First-principles data

- tetragonal Mn₄H₅ (space group P4̄2m, #111), on the lattice of Ti4H5: PBE average nearest-neighbor distance ⟨dNN⟩ 1.883 Å, mean bond length between the Mn site and its 5 nearest neighbours 1.885 Å
- hexagonal Tl (elemental thallium) (space group P6₃/mmc, #194), +0.5% biaxial strain in the (0001) plane: PBE (remark: doubtful: the k-mesh, or the interpolation on it, may be too coarse) V/N 31.7 Å^3/atom [lab value: unstrained Tl (P63/mmc): volume 28.57 Å³/atom (297 K, diffraction)]
- monoclinic Bi₂Hg₃S₂Cl₈ (space group C2/m, #12), -3% biaxial strain in the (001) plane: PBE0@PBE calculated Eg 4.85 eV [lab value: unstrained Bi2Hg3S2Cl8 (C2/m): band gap 3.26 eV (optical measurement)]
- trigonal GaInSc₂O₆ (space group P3̄m1, #164), +1.6% biaxial strain in the (0001) plane: rSCAN harmonic average of the effective mass of holes over crystal directions 0.725 m_e
- tetragonal ZnSn₄S₅ (space group I4/mmm, #139), at 1.5 GPa: r2SCAN+rVV10 lattice constant a 4.011 Å, c 28.66 Å, ρ 5.046 g/cm³, average nearest-neighbor distance ⟨dNN⟩ 2.505 Å, shortest Zn–neighbor distance in the first coordination shell 2.286 Å, longest Zn–X distance (X = first-shell neighbor) 2.286 Å
- CuGeSSe (space group Pm): LDA (remark: doubtful: it includes the strain energy of another functional's geometry) formation energy -0.19 eV atom⁻¹
- monoclinic NbTa₂HfC₄ (space group Cm, #8), -0.75% biaxial strain in the (001) plane: r2SCAN density of states within about 0.2 eV of the Fermi energy 0.289 states/eV per atom, total energy per atom referenced to zero strain 2.918 meV atom⁻¹, average in-plane stress (tensile positive) -5.390 GPa
- hexagonal NbNaSe₂ (space group P6₃/mmc, #194), -2.4% biaxial strain in the (0001) plane: r2SCAN harmonic average of the effective mass of holes over crystal directions 0.618 m_e
- SnSiO4 (space group I41md), +1.2% biaxial strain in the (001) plane: MACE-MPA-0 (machine-learned potential) V/N 10.5 Å^3/atom
- ScInN2 (space group I41/amd): PBEsol harmonic average of the effective mass of holes over crystal directions 0.547 m_e
- FeCl₃ (iron trichloride), two-dimensional crystal: LDA+U (remark: doubtful) electron effective mass 3.13 m_e
- defect chalcopyrite mercury indium selenide: PBEsol formation energy -0.45 eV atom⁻¹